Simulation summary

DFT-LDA gives PtZnAgSb (space group F-43m) (remark: doubtful: it includes the strain energy of another functional's geometry) a formation energy from the elements of 0.10 eV per atom. PET-OMat-S (machine-learned potential) gives potassium lanthanum sulfide (KLaS2) (space group R-3m) (+1.5% uniaxial strain along [1-100]) (remark: without LO-TO splitting) a highest Γ-point phonon frequency of 231 cm-1. Experiment gives P3N5 (amorphous) an optical gap of 5.1 eV (film, approximate value). HSE06 hybrid DFT predicts that gamma-P3N5 (space group Imm2) (-2% uniaxial strain along [100]) has a calculated band gap Eg of 4.19 eV. Measurements on ZnO (P63mc) find a highest zone-centre phonon of 552 cm⁻¹ (the silent B1 mode, at 10 K, by inelastic neutron scattering, on a single crystal). PBEsol0 predicts that zincblende zinc monoxide (remark: without LO-TO splitting) has a highest Γ-point phonon frequency of 407 cm-1. HSE12s predicts that dimolybdenum trioxide (Mo2O3) (space group R-3c) (+0.5% uniaxial strain along [11-20]) has a calculated band gap Eg of 0.00 eV. PET-OMat-S (machine-learned potential) gives Fe7Pd (space group Im-3m) (remark: without LO-TO splitting) a highest Γ-point phonon frequency of 306 cm-1. GGA-PBEsol predicts that Ca2Sn3PbTe6 (space group C2) (remark: doubtful: it relaxed to a cell whose proportions differ from the given one's by over 8%) has a hole effective mass (harmonic mean over directions) of 0.104 m0, a Voigt–Reuss–Hill shear modulus of 25.26 GPa, a VRH-averaged elastic modulus E of 63.67 GPa, a maximum zone-centre vibrational frequency of the computational cell of 172.9 cm-1, a ΔE_mix vs. Immm CaPb2Te3 and Immm CaSn2Te3 of 0.865 meV atom⁻¹ and a Voigt-Reuss-Hill Poisson ratio ν_VRH of 0.260. PET-OMat-S (machine-learned potential) predicts that Cs2HfBr2I4 (space group C2/m) (remark: without LO-TO splitting) has a highest Γ-point phonon frequency of 192 cm-1. r2SCAN-L predicts that RhIn2 (space group I4/mcm) has a formation energy from the elements of -0.36 eV per atom. r2SCAN meta-GGA predicts that Hg3Zn2Te5 (space group I-4m2) (-1.2% uniaxial strain along [001]) has an a of 4.531 angstrom, a c lattice constant of 31.66 angstrom, a D_calc of 7.004 g/cm^3, an average nearest-neighbor distance of 2.734 angstrom, a shortest Te nearest-neighbour distance of 2.673 angstrom and a longest Te–neighbour distance in the first coordination sphere of 2.830 angstrom. optB88-vdW gives CN (space group Pnnm) (-0.5% uniaxial strain along [010]) a lowest ω_opt(Γ) (< 0 if imaginary) of 289.6 cm-1. GGA-PBEsol gives MoWAu10 (space group C2/m) a total magnetic moment per atom of 0.10 μB per atom. AM05 gives NbRu3 (space group I4/mmm) a density of states within about 0.2 eV of the Fermi energy of 1.076 states/eV per atom and a ⟨vF⟩ of 4.398 10⁵ m/s. PET-MAD-S 1.6 (machine-learned potential) predicts that Ca2Zn2SeTe3 (space group Cm) has a lowest ω_opt(Γ) (< 0 if imaginary) of 32.35 cm-1. rVV10 gives W3MoC4 (space group Cmm2) a volume of 10.7 Å³ per atom. r2SCAN+D3(BJ) predicts that AgCuHgSnS4 (space group I-4) has a volume of 22.5 Å³ per atom.